Computed values

According to DFT-PBE, β-Y2Si2O7 (C2/m) has a density of 3.920 g/cc, an average nearest-neighbour interatomic distance of 1.756 Å, an a of 6.914 Å, a cell length b of 9.063 Å, a unit-cell parameter c of 4.782 Å and a β (conventional cell) of 102.0 °. In experiments on it, the density is 4.02 g/cm³ (β, theoretical (X-ray) density) and a = 6.875, b = 8.97, c = 4.721 Å (powder diffraction, on the paper's own axes).
According to DFT-PBEsol, C15 ScAl2 (+4.5% equibiaxial strain in (001)) has a density of 2.870 g/cc, an average nearest-neighbour interatomic distance of 2.835 Å, a shortest bond length from Sc to its first coordination sphere of 3.104 Å, a longest Sc–X distance (X = first-shell neighbor) of 3.340 Å and a relative change in the (001) interplanar spacing of -1.687 %. Measurements on unstrained ScAl2 (Fd-3m) find a density of 3.017 g/cm³ (X-ray density).
At the DFT-PBE level, B2 RuV shows a density of 9.319 g/cc, an average nearest-neighbour interatomic distance of 2.601 Å, an a of 3.003 Å and a mean distance between the vanadium site and the 8 closest atoms of 2.601 Å. In the lab, it shows a = 3 Å (diffraction).
At the DFT-PBE level, Si2 Sn1 (I4/mmm) shows a density of 4.896 g/cc, an average nearest-neighbour interatomic distance of 2.681 Å, an a of 3.379 Å, a unit-cell parameter c of 10.39 Å and a shortest interatomic distance involving Sn of 3.000 Å.